Formula  Space group  Case  Functional  Result  experiment
Na3AuO2  P42/mnm  -  HSE06 hybrid DFT  lattice constant a 9.708 Å; lattice constant c 4.574 Å; density 4.591 g/cm³; mean distance to the nearest neighbour 2.146 Å; shortest distance between two atoms 1.997 Å  a = 9.705, c = 4.578 Å (diffraction)
orthorhombic GeSi₂  Pmna  (001) facet, 11.0 Å film, hydrogen-capped  HSE06 hybrid DFT  computed band gap 1.61 eV  -